First-principles data

DFT-r2SCAN gives CaNb2O4 in Pnnm, no. 58 a crystallographic density Dx of 5.48 g/cm3, a ΔE vs. competing phases of 53 meV per atom and a cohesive energy per atom of 6.63 eV atom⁻¹.
DFT-r2SCAN predicts that MgMnNiAl in F-43m has a crystallographic density Dx of 4.89 g/cm3, a ΔE vs. competing phases of 145 meV per atom, a cohesive energy per atom of 3.49 eV atom⁻¹ and an electronic DOS g(EF) of 0.16 per eV per atom.
DFT-r2SCAN predicts that Ni9Zn7B4 in Cm, no. 8 has a crystallographic density Dx of 8.12 g/cm3, a ΔE vs. competing phases of 44 meV per atom, a cohesive energy per atom of 4.07 eV atom⁻¹ and an electronic DOS g(EF) of 0.38 per eV per atom.
r2SCAN+rVV10 predicts that Li3La3P4 in R-3m has a crystallographic density Dx of 4.29 g/cm3, a ΔE vs. competing phases of 0 meV per atom and a cohesive energy per atom of 4.59 eV atom⁻¹.
DFT-r2SCAN gives SrPtO3 in R-3, no. 148 a ΔEf of -1.6 eV atom⁻¹.
r2SCAN+U gives CoF3 in Ccce an altermagnetic (AM) stabilisation energy ΔE = min(E_non-AM) − min(EAM) of 18.0 meV per magnetic atom, a mean altermagnetic spin-splitting energy ⟨ΔE⟩ of 0.027 eV and a largest altermagnetic splitting between spin-up and spin-down bands of 0.18 eV.
r2SCAN+rVV10 predicts that Tl6PtI4 in Im-3m, no. 229 has a ΔEf of -0.4 eV atom⁻¹.
r2SCAN+rVV10 gives EuPbBi2 in P4/mmm, no. 123 a ΔEf of -0.5 eV atom⁻¹.
r2SCAN+rVV10 predicts that α-Eu2GeS4 has a maximum local magnetic moment of 6.84 μ_B, a μ_0M_s of 0.97 T and a magnetic energy difference ΔE = E_other − EFM (lowest-energy other order) of 3 meV per magnetic atom.
DFT-r2SCAN gives YPd2Pt in Cmcm a ΔEf of -0.9 eV atom⁻¹.
DFT-r2SCAN predicts that Ni3AuSi6 in R-3m, no. 166 has a bulk modulus B0 of 165 GPa.
DFT-HSE06 gives Y2S3 in Pnma, no. 62 a volume per atom of 21 Å³/atom. Measurements on Y2S3 (P21/m) find a volume of 23.57 Å³/atom (293 K, diffraction).